formula	space group	case	functional	remark	result	expt.
β-TeO2	Pbca	+1.6% uniaxial strain along [001], other dimensions held	DD-r²SCANH	-	computed smallest direct gap 4.177 eV	unstrained TeO2 (Pbca): optical gap = 3.7 eV (optical absorption)
Au3Mg4	I4/mmm	-	GGA-PBEsol	-	formation energy -0.45 eV/atom	-
Cs1 Cu1 F6	R-3	-	GGA-PBEsol	doubtful	mean electron effective mass 3.07 m_e	-
Co1 Fe1 Ti1 V1	F-43m	(001) plane strained biaxially by -0.8%	GGA-PBEsol	-	volume 12.0 Å³/atom	-